DFT results

CdSSe4 in Pmn21; rev-vdW-DF2; unit cell dimension a 7.677 Å; b 7.110 Å; cell parameter along the c axis 6.966 Å; crystal density 4.021 g/cm3; average nearest-neighbor distance ⟨d_NN⟩ 2.385 Å
NbTa2TiO8 in Immm, orthorhombic; MACE-MPA-0 (machine-learned potential); V/N 12 Å^3/atom
Pt2Ni2SiGe3 in Pm; DFT (PBE); formation energy -0.4 eV/atom
Zn4TeSSe2 in P3m1, trigonal; DFT (r2SCAN); V/N 23 Å^3/atom
TaWS3Te in P3m1, trigonal; PBE+D3(BJ); V/N 19 Å^3/atom
Ag7Li in Fm-3m, cubic, on the lattice of LiPd7; PET-OMAD-S (machine-learned potential); incompressibility 199 GPa
Al2Ga3InAs6 in P3m1, trigonal; HSE06@PBE; calculated direct band gap 1.035 eV
SnSiO4 in Pnc2, orthorhombic, +2.25% shear strain between [001] and [010]; PBE0; calculated direct band gap 4.653 eV
PtZrS2Te2 in Cm, monoclinic; PET-MAD-S 1.6 (machine-learned potential); V/N 26 Å^3/atom
GaInTeSe in P2/m, monoclinic, at 2 GPa; DFT (r2SCAN); longest Se bond length in the first coordination shell 3.033 Å; volumetric change -4.214 %
Re4Se5Te3 in P3m1; PBE+D3(BJ); V/N 21 Å^3/atom
CaAl2Si2-type Cd2BaAs2; PET-OMAD-S (machine-learned potential); V/N 27 Å^3/atom
CsCl-type nickel monoaluminide, at 3 GPa; MACE-MPA-0 (machine-learned potential) (remark: without LO-TO splitting); highest Γ-point phonon frequency 287 1/cm
α-SnCN2H5I3 in Amm2, orthorhombic, -1.5% uniaxial strain along [010]; DFT (r2SCAN); unit cell dimension a 6.485 Å; b 8.643 Å; cell parameter along the c axis 9.256 Å; crystal density 3.485 g/cm3; average nearest-neighbor distance ⟨d_NN⟩ 1.702 Å; min. Sn–1NN distance 2.981 Å [lab value: SnCN2H5I3 (Amm2): a = 6.329, b = 8.955, c = 8.946 Å (340 K, diffraction, on the paper's own axes)]
L12 Pt3Fe in Pm-3m; SCAN (remark: not the ground state); V/N 14 Å^3/atom [lab value: volume 14.42 Å³/atom (diffraction)]
rubidium hydroxide in P2_1/m, monoclinic; GW (G₀W₀@PBE); calculated direct band gap 5.876 eV
Ga2TeSe in P6_3mc, hexagonal, +3% biaxial strain in the (0001) plane; r2SCAN+rVV10; strain energy 15.16 meV/atom; direction-averaged in-plane stress σ_ip (positive for tension) 2.788 GPa
Ge2Sc2Te5 in P-3m1, trigonal, +2.4% biaxial strain in the (0001) plane; rVV10; calculated electronic band gap 0.8 eV
ScAlO3 in R32, +1.5% biaxial strain in the (11-20) plane; MACE-MPA-0+D3(BJ) (machine-learned potential); V/N 10 Å^3/atom [lab value: unstrained ScAlO3 (Pnma): volume 9.30 Å³/atom (293 K, diffraction)]
AuFeB8 in C2/m, monoclinic; PET-OMat-S (machine-learned potential); wavenumber of the lowest-lying optical phonon at the Brillouin zone centre (negative if imaginary) 51.09 1/cm
layered perovskite strontium pyroniobate in Cmc2_1, orthorhombic; SCAN; electron band mass 0.97 m_0
SnGe3 in R3m, rhombohedral, +1% uniaxial strain along [0001]; GFN1-xTB (tight binding); V/N 26 Å^3/atom
Sn3GeO8 in C2/m, monoclinic, +4.5% biaxial strain in the (010) plane; PET-OMat-S (machine-learned potential); strain energy 34.88 meV/atom; direction-averaged in-plane stress σ_ip (positive for tension) 9.328 GPa
SnZrTe4 in P-4m2, tetragonal; DFT (PBE); crystal density 6.193 g/cm3; average nearest-neighbor distance ⟨d_NN⟩ 2.953 Å; unit cell dimension a 5.007 Å; cell parameter along the c axis 7.704 Å; average Te-site bond length (2 nearest neighbors) 2.953 Å
CrHfN2 in P-3m1, trigonal; SCAN (remark: doubtful: it includes the strain energy of another functional's geometry); formation energy -1.2 eV/atom
BAl2As3 in P3m1, trigonal; PBE0@PBE; calculated direct band gap 1.832 eV
Nb2Ti2ZrN5 in R3m, rhombohedral, -2.4% uniaxial strain along [0001]; DFT (r2SCAN); calculated electronic band gap 0.0 eV
AlYN2 in R-3m, rhombohedral; DFT (PBEsol); incompressibility 198 GPa
AgLiTcCl6 in R3; rVV10; V/N 22 Å^3/atom
cubic calcium fluoride; r2SCAN+D3(BJ); electron band mass 0.56 m_0
Co4GeBi in P-6m2, hexagonal; DFT (PBE); average DOS within approximately ±0.2 eV of the Fermi level 1.178 states/eV per atom; electron spin polarization in an energy window around E_F -30.78 %; maximum local spin moment 0.888 μB
Zr2SnBaO6 in Pmm2, orthorhombic; DFT (r2SCAN); incompressibility 132 GPa